{"compound": "molybdenum diselenide", "system": "free-standing 2D crystal", "method": "revPBE", "E_vac − E_CBM [eV]": 3.89}
{"compound": "P", "system": "sheet", "method": "SevenNet-l3i5 (machine-learned potential)", "average in-plane Young's modulus Y2D [N/m]": 40.48, "frequency of the highest optical mode at Γ in the computed cell [cm-1]": 431.1}
{"compound": "WAsBr", "system": "free-standing 2D crystal, biaxial strain ε∥ = -0.5%", "method": "DFT-r2SCAN", "calculated E_gap [eV]": 0.00}
{"compound": "KCNTe", "space_group": "Pbcm", "method": "DFT-r2SCAN", "calculated direct band gap [eV]": 3.266}
{"compound": "AuNa2", "space_group": "I4/mcm", "method": "DFT-r2SCAN", "N(E) within ~0.2 eV of EF [states/eV per atom]": 0.279}
{"compound": "Sn2PdAu", "space_group": "P-31m", "system": "cell parameters taken from AuCuSn2", "method": "DFT-PBE", "remark": "doubtful", "N(E) within ~0.4 eV of EF [states/eV per atom]": 0.397}
{"compound": "Al4PSbAs2", "space_group": "I-4", "system": "+1.6% biaxial strain parallel to (110)", "method": "DFT-r2SCAN", "cell parameter a [Å]": 5.772, "c-axis lattice parameter [Å]": 11.67, "crystallographic density Dx [g/cc]": 3.508, "average nearest-neighbor distance [Å]": 2.463, "d_min(Sb–first shell) [Å]": 2.630, "longest Sb bond length in the first coordination shell [Å]": 2.648}
{"compound": "RbCs3F4", "space_group": "Cmmm", "system": "under uniaxial strain of +1.5% in the [100] direction, other dimensions fixed", "method": "DFT-PBE", "average nearest-neighbor distance [Å]": 2.994, "d_min(Rb–first shell) [Å]": 2.957, "longest Rb bond length in the first coordination shell [Å]": 2.985}
{"compound": "In4SeS3", "space_group": "P1", "method": "r2SCAN+D3(BJ)", "harmonic mean of the directional hole effective masses [m_e]": 0.382}
{"compound": "BiCuOTe", "space_group": "P4/nmm", "system": "-0.5% biaxial strain parallel to (001)", "method": "MACE-MPA-0 (machine-learned potential)", "V/N [Å3/atom]": 19.9}
{"compound": "t-hafnia", "method": "MS2", "V/N [Å3/atom]": 10.9, "experiment": "HfO2 (P21/c): volume = 11.53 Å³/atom (diffraction)"}
{"compound": "Co3Mn5", "space_group": "I4/mmm", "method": "DFT-PBEsol", "net magnetization [Bohr magnetons per atom]": 0.08}
{"compound": "SnSTe", "space_group": "P-3m1", "method": "PBE+D3(BJ)", "V/N [Å3/atom]": 26.7}
{"compound": "ScLaZnO4", "space_group": "I4mm", "method": "SevenNet-l3i5 (machine-learned potential)", "remark": "without LO-TO splitting", "top zone-centre optical mode [cm-1]": 664}
{"compound": "mercuric selenide", "space_group": "P3221", "method": "DFT-PBE", "remark": "doubtful", "total (electronic + ionic) dielectric constant": 16.9, "experiment": "HgSe (F-43m): static permittivity = 25.6"}
{"compound": "Hg8S5Se3", "space_group": "P3m1", "method": "PET-OMat-S (machine-learned potential)", "isotropic shear modulus μ (Hill approximation) [GPa]": 15.68, "VRH-averaged elastic modulus E [GPa]": 42.14, "elastic stiffness constant C11 [GPa]": 66.98, "elastic stiffness constant C12 [GPa]": 37.21, "elastic stiffness constant C13 [GPa]": 29.66, "elastic stiffness constant C33 [GPa]": 77.98}
{"compound": "w-boron arsenide", "method": "GW (G0W0 from PBE)", "calculated E_gap [eV]": 1.75, "experiment": "BAs (cubic (zinc blende), F-43m): band gap = 1.82 eV (single crystal, 300 K, UV-visible absorption)"}
{"compound": "HgSiO3", "space_group": "C2/m", "method": "MACE-MPA-0 (machine-learned potential)", "remark": "without LO-TO splitting", "top zone-centre optical mode [cm-1]": 798}
{"compound": "Al4NiPt3", "space_group": "R3", "method": "DFT (LDA)", "remark": "doubtful: it includes the strain energy of another functional's geometry", "formation enthalpy [eV/atom]": -0.97}
{"compound": "Hf2BiKO6", "space_group": "Amm2", "method": "MACE-MPA-0 (machine-learned potential)", "frequency of the lowest Γ-point optical mode (negative values denote imaginary frequencies) [cm-1]": 39.19}
{"compound": "NiAgSrAs2", "space_group": "I-4m2", "system": "+2% biaxial strain parallel to (001)", "method": "DFT-PBEsol", "remark": "without LO-TO splitting", "top zone-centre optical mode [cm-1]": 217}
{"compound": "NaAgO", "space_group": "I4/mmm", "method": "DFT-r2SCAN", "crystallographic density Dx [g/cc]": 4.790, "average nearest-neighbor distance [Å]": 2.148, "cell parameter a [Å]": 9.415, "c-axis lattice parameter [Å]": 4.595, "mean bond length between the Na site and its 4 nearest neighbours [Å]": 2.325, "experiment": "a = 9.52, c = 4.617 Å"}
{"compound": "Ti2TaNbCo8", "space_group": "P3m1", "method": "PET-OMat-S (machine-learned potential)", "elastic stiffness constant C44 [GPa]": 64.82}
{"compound": "NbTaC2", "space_group": "P-6m2", "system": "+2.4% biaxial strain parallel to (10-10)", "method": "PET-OMAD-S (machine-learned potential)", "total energy per atom referenced to zero strain [meV atom⁻¹]": 23.46, "half-trace of the in-plane stress tensor (compression negative) [GPa]": 13.53}
{"compound": "Al3InCd2O8", "space_group": "Cm", "system": "+1.5% biaxial strain parallel to (001)", "method": "DFT-PBE", "CBM effective mass [m_e]": 0.26}
{"compound": "ReSTe", "space_group": "P-6m2", "system": "at 4 GPa", "method": "DFT (LDA)", "N(E) within ~0.2 eV of EF [states/eV per atom]": 0.839}
{"compound": "Ta3W", "space_group": "P4/mmm", "method": "DFT-PBE", "N(E) within ~0.2 eV of EF [states/eV per atom]": 1.071, "isotropic shear modulus μ (Hill approximation) [GPa]": 74.66, "VRH-averaged elastic modulus E [GPa]": 201.1, "elastic stiffness constant C11 [GPa]": 316.6, "elastic stiffness constant C12 [GPa]": 168.6, "elastic stiffness constant C13 [GPa]": 172.7}
{"compound": "sodium niobium oxide", "space_group": "R3m", "method": "HSE06@PBE", "calculated direct band gap [eV]": 5.199, "experiment": "NaNbO3 (Pbcm): smallest direct gap = 4.45 eV (295 K, spectroscopic ellipsometry)"}
{"compound": "InGaSb2", "space_group": "P3m1", "system": "-3% biaxial strain in the (0001) plane, other dimensions held", "method": "DFT-PBE", "total energy per atom referenced to zero strain [meV atom⁻¹]": 19.81, "half-trace of the in-plane stress tensor (compression negative) [GPa]": -3.367}
{"compound": "Zr2PbBaO6", "space_group": "Amm2", "system": "-1% biaxial strain parallel to (100)", "method": "DFT-PBEsol", "V/N [Å3/atom]": 14.4}
{"compound": "AlGa2P3", "space_group": "P3m1", "method": "GFN1-xTB (tight binding)", "remark": "without LO-TO splitting", "top zone-centre optical mode [cm-1]": 379}
{"compound": "BAlPSb", "space_group": "P3m1", "method": "MACE-MPA-0 (machine-learned potential)", "isotropic shear modulus μ (Hill approximation) [GPa]": 41.04, "VRH-averaged elastic modulus E [GPa]": 106.3, "elastic stiffness constant C11 [GPa]": 155.1, "elastic stiffness constant C12 [GPa]": 66.84, "elastic stiffness constant C13 [GPa]": 42.52, "elastic stiffness constant C33 [GPa]": 164.1}